DFT results

| compound | space group | case | method | volume per atom [Å^3/atom] | experiment |
|---|---|---|---|---|---|
| KAg$_{2}$Cl$_{3}$ | Immm, No. 71 | - | SevenNet-l3i5 (machine-learned potential) | 26.8 | - |
| Mo$_{2}$Cu | I4/mmm, No. 139 | - | PET-MAD-S 1.6 (machine-learned potential) | 14.6 | - |
| Sc$_{3}$Te$_{2}$S$_{2}$ | C2/m, No. 12 | - | PET-OMat-S (machine-learned potential) | 23.8 | - |
| SnGe$_{3}$S$_{2}$Se$_{6}$ | Pm, No. 6 | - | rVV10 | 23.6 | - |
| KRbSrZn$_{2}$Se$_{4}$ | Cm, No. 8 | - | SevenNet-l3i5+D3(BJ) (machine-learned potential) | 28.2 | - |
| LuMn$_{2}$Si$_{2}$ | I4/mmm, No. 139 | - | MACE-MPA-0 (machine-learned potential) | 15.2 | - |
| MoNi$_{6}$Al | P4/mmm, No. 123 | - | hybrid DFT (HSE06) | 11.2 | - |
| Cs$_{4}$Pt$_{2}$S$_{2}$TeSe | Cm, No. 8 | external pressure of 8 GPa | DFT (r2SCAN) | 27.1 | - |
| Ag$_{3}$Ga | Pm-3m, No. 221 | +1.6% equibiaxial strain in (111) | hybrid DFT (HSE06) | 17.7 | - |
| Ti6Si2C | P4/mmm | - | HISS | 14.4 | - |
| β-Sn | - | +2.4% equibiaxial strain in (100) | PET-OMat-S (machine-learned potential) | 29.0 | unstrained Sn (I41/amd): volume = 27.05 Å³/atom (diffraction) |
| MgAl$_{2}$HfO$_{6}$ | R3, No. 146 | - | BLYP | 10.2 | - |